Simulation summary

Q: What does DFT (r2SCAN) give for KGeON (Pca21)?
A: The V/N is 15.2 Å³/atom.

Q: What does r2SCAN+rVV10 give for NaMn3Te6 (P-3m1)?
A: The V/N is 26.2 Å³/atom.

Task: estimate the DFT (r2SCAN) result for Ca6N3HBr2 (P-3m1).
Answer: V/N 18.9 Å³/atom

Measurements on NiV2O6 (P-1) find a volume of 10.88 Å³/atom (diffraction).
Q: What does r2SCAN+U give for columbite-type NiV2O6?
A: The V/N is 9.8 Å³/atom.

Task: estimate the DFT (r2SCAN) result for Li2Si (R-3m).
Answer: V/N 16.8 Å³/atom

Task: estimate the revTPSS result for Ti2NbMo2 (R-3m).
Answer: V/N 16.1 Å³/atom

Task: estimate the DFT (r2SCAN) result for Ba3Al2O5F2 (I4/mmm).
Answer: V/N 14.0 Å³/atom

Q: What does r2SCAN+U give for Mg3Ni3MnO8 (R-3m)?
A: The V/N is 9.7 Å³/atom.